Simulation summary

Ca3Te2Se (Immm) / SevenNet-l3i5 (machine-learned potential) / K_0: 38 GPa
wurtzite GaAs (P63mc) / TPSSh / cell volume per atom: 22.9 Å3/atom; vs experimental value: GaAs (F-43m): volume = 22.59 Å³/atom (diffraction)
LaGa2Cu3O6 (C2/m) / PBEsol (remark: doubtful: it relaxed to a cell whose proportions differ from the given one's by over 8%) / direction-averaged hole mass m_h (harmonic mean): 2.223 m_e / shear modulus (VRH average): 44.22 GPa / Hill-averaged Young's modulus: 119.7 GPa / maximum zone-centre phonon frequency ω_max of the modelled cell: 706.4 cm⁻¹ / mixing enthalpy with respect to R3̄m LaCuO₂ and R3̄m GaCuO₂: 86.73 meV per atom / Poisson's ratio (Hill): 0.354
MgZnPoTe (Cc) / PBEsol / speed of sound (shear waves, polycrystal): 1.626 km/s / Debye temperature from elastic wave velocities: 171.0 K
Ti3NiCu8 (P-3m1) / PBEsol / D(E) averaged from about 0.4 eV below to about 0.4 eV above E_F: 0.704 states/eV per atom / shear modulus (VRH average): 25.28 GPa / Hill-averaged Young's modulus: 71.85 GPa / C11: 198.1 GPa / C12: 154.2 GPa / C13: 97.43 GPa
Ag₃Zn (I4/mmm) / vdW-DF3-opt2 / cell volume per atom: 16.5 Å3/atom
Rb₄HFBr₂ (P2/m) / r²SCAN / density ρ: 3.357 g/cm^3 / average nearest-neighbour interatomic distance: 3.077 angstrom / lattice parameter a: 7.742 angstrom / b: 4.477 angstrom / cell parameter along the c axis: 7.878 angstrom / angle β between the conventional lattice vectors a and c: 109.1 deg
RbHgBiBr₃Cl₃ (P1) / r²SCAN / density ρ: 4.204 g/cm^3 / average nearest-neighbour interatomic distance: 2.726 angstrom / lattice parameter a: 7.144 angstrom / b: 7.254 angstrom / cell parameter along the c axis: 7.330 angstrom / mean nearest-neighbour (NN) distance of bromine for a coordination number of 2: 2.833 angstrom